Simulation summary

Q: What does r2SCAN give for monoclinic AlNbO4?
A: The average bond length from Al to its 6 closest atoms is 1.909 Å.

Q: What does PBEsol give for Mg5Se4Te (space group R3m)?
A: The orientationally averaged effective hole mass (harmonic average) is 0.490 m_e.

Q: What does HSEsol give for tetragonal MoPt3 (space group P4/mmm)?
A: The calculated band gap is 0.0 eV.

Task: estimate the PBEsol result for rhombohedral Ga2AsTe (space group R-3m).
Answer: B_0 70 GPa

Q: What does r2SCAN give for tetragonal AuAg2Sn (space group I-4m2)?
A: The mean atomic volume is 19 Å^3/atom.

Task: estimate the LDA result for orthorhombic Cu3TiS2Te2 (space group Cmm2).
Answer: density of states within about 0.2 eV of the Fermi energy 0.604 states/eV per atom

Q: What does PBEsol give for Mn2RuC6As6 (space group P-31m)?
A: The mean atomic volume is 20 Å^3/atom.

Q: What does LDA give for orthorhombic SnSi2 (space group Imma)?
A: The density of states within about 0.2 eV of the Fermi energy is 0.120 states/eV per atom.

Q: What does TM give for orthorhombic TiNbGe4 (space group F222)?
A: The mean atomic volume is 16 Å^3/atom.

Task: estimate the MACE-MPA-0 (machine-learned potential) result for trigonal PdNiAgIn2 (space group P3m1).
Answer: mean atomic volume 19 Å^3/atom

Task: estimate the LDA result for La2Y2Ge2O (space group I4/mmm).
Answer: mean atomic volume 23 Å^3/atom

Task: estimate the GW (G₀W₀@PBEsol) result for tetragonal GaAl2N3 (space group I-4m2) ((001) in-plane biaxial strain of -3%).
Answer: calculated minimum direct band gap 4.871 eV
Measurements on GaAl2N3 (alloy, P63mc) find a band gap of 4.87 eV (film, optical transmittance and reflectance).

Task: estimate the TM result for tetragonal Mg3GeS4 (space group I-42m).
Answer: orientationally averaged effective hole mass (harmonic average) 0.899 m_e

Task: estimate the PET-MAD-S 1.6 (machine-learned potential) result for orthorhombic LuRhPtAu (space group Pmmm) (with the lattice vectors of ScRhPtAu) (remark: without LO-TO splitting).
Answer: highest Γ-point phonon frequency 202 cm⁻¹

Task: estimate the HSE06+D3 result for Zr3S2Se4 (space group R3) (-2% uniaxial strain along [0001]).
Answer: calculated band gap 1.2 eV

Q: What does PET-OMAD-S (machine-learned potential) give for tetragonal B3N2As (space group I-4m2) (uniaxially strained by -2.4% along [001])?
A: The mean atomic volume is 8 Å^3/atom.